Q: What does DFT-HSE06 give for w-boron nitride [P6₃mc] ((112̄0) plane strained biaxially by +1%, remaining dimensions unchanged)?
A: The calculated direct band gap is 9.814 eV.
Measurements on BN (hexagonal (layered), P63/mmc) find a smallest direct gap of 6.42 eV (film, 300 K, photocurrent excitation spectroscopy).

Q: What does vdW-DF3-opt1 give for Cs₂CaCd₂S₄ [C2/m] (uniaxial strain ∥ [100]: +2.4%, transverse dimensions constant)?
A: The calculated direct band gap is 1.813 eV.

Q: What does TPSSh give for Cs₂NaInI₄ [P2/m]?
A: The calculated direct band gap is 3.619 eV.

Task: estimate the DFT (LDA) result for NbVW [P3̄m1] (+5.4% shear, axes [0001] and [11̄00]).
Answer: density of states within about 0.2 eV of the Fermi energy 1.075 states/eV per atom, energy relative to the unstrained structure 9.792 meV per atom and shear stress component 4.223 GPa